CuAuMg₄ in I422 | PET-MAD-S 1.6 (machine-learned potential) | volume per atom 19.0 Å3/atom
1T-titanium disulfide | r2SCAN+D3(BJ) | volume per atom 19.0 Å3/atom [observed: volume 18.96 Å³/atom (diffraction)]